Within DFT (r2SCAN), a (010)-oriented surface of ordered Zr0.5Ti0.5C (Pmmn) (9.0 Å thick film) (remark: doubtful: it includes the strain energy of another functional's geometry) is found to have an E_surf of 1.61 J/m².
Within DFT-PBEsol, a (11-20)-oriented surface of BGaN2 (P3m1) (5.7 Å thick film) is found to have an EA of 3.28 eV.
A two-dimensional (2D) nanosheet of BiSbTe3 (C2/m) (2-layer) was studied in r2SCAN+rVV10, where its ionization potential (IP) equals 4.94 eV.
Neutral antisite Mo on the P sublattice in MoNiP2 (P6_3/mmc) (supercell size: 32 atoms, reference: pure elements) was studied in DFT-PBE (remark: doubtful: it includes the strain energy of another functional's geometry), where its ΔEf equals 4.14 eV.
A Bi substitutional on S in KLuS2 (potassium lutetium sulfide) (C2/m) (-1.5% biaxial strain in the (10-10) plane, 1/18 doping) was studied in DFT (r2SCAN) (remark: doubtful: it includes the strain energy of another functional's geometry), where its substitution energy E_sub equals 5.00 eV.
CaClF (Pmmn) (+1.2% biaxial strain in the (100) plane) was studied in DFT-PBE, where its unit cell dimension a equals 3.878 Å, its lattice parameter b equals 3.952 Å and its c lattice constant equals 7.042 Å.
A neutral Se vacancy (site 1 of 2) in Ti3Se4Te2 (P-3m1) (36-atom cell) was studied in DFT (LDA) (remark: doubtful), where its density of electronic states g(E) within roughly 0.4 eV on either side of the Fermi level equals 0.550 states/eV per atom.
Within DFT-PBEsol, the (11-20) surface of NaNbO3 (R3c) (10.8 Å film) is found to have an ionization potential (IP) of 6.35 eV.
Within HSE06@PBE, a neutral Zn self-interstitial in MgTe3Zn2 (Pmm2) (simulation box of 24 atoms) (remark: doubtful) is found to have a computed largest gap near EF of 0.913 eV.
Within PBE+D3(BJ), a two-dimensional (2D) nanosheet of I6PbSn (R3) (1 layer thick) is found to have an ionization potential (IP) of 6.13 eV.
RuSe2 (ruthenium diselenide) (Pa-3) was studied in DFT-PBEsol, where its cell volume per atom equals 17.3 Å³/atom. Measurements on it find a volume of 17.41 Å³/atom (diffraction).
Within DFT-PBEsol, neutral antisite Zr on the Al sublattice (site 2 of 3) in tetragonal zirconium trialuminide (Zr-rich case, periodic cell with 32 atoms) is found to have a ΔEf of 0.21 eV.
Within PBE+D3(BJ), a (110)-oriented surface of rutile-type silicon(IV) oxide (11.9 Å thick film) is found to have an E_surf of 1.62 J/m². As measured, SiO2 (amorphous) has a mean surface energy of 0.259 J/m² (296 K, surface enthalpy, dried precipitated silica gel, heat of solution calorimetry).
Within rev-vdW-DF2, Cl6FeSc (R3) is found to have a unit cell dimension a of 6.181 Å, a c lattice constant of 17.33 Å, a calculated density of 2.724 g cm⁻³, an average nearest-neighbor distance of 2.408 Å and a mean layer spacing of 5.777 Å.
C substituting for N in MoN (P63/mmc) (1 in 16) was studied in DFT (r2SCAN), where its density of electronic states g(E) within roughly 0.4 eV on either side of the Fermi level equals 0.385 states/eV per atom.
Within RPBE, ordered InP0.8As0.2 (Imm2) is found to have a hole effective mass (harmonic mean over directions) of 0.104 m_0.